Calculated properties

## cubic BN
GW (G0W0@PBE) results
calculated minimum direct band gap: 11.06 eV
lab value: BN (hexagonal layered, P63/mmc): smallest direct gap = 6.36 eV (film, 300 K, photocurrent excitation spectroscopy)

## NaCl-type LaP
DFT (PBE) results
density of states within about 0.2 eV of the Fermi energy: 0.075 states/eV per atom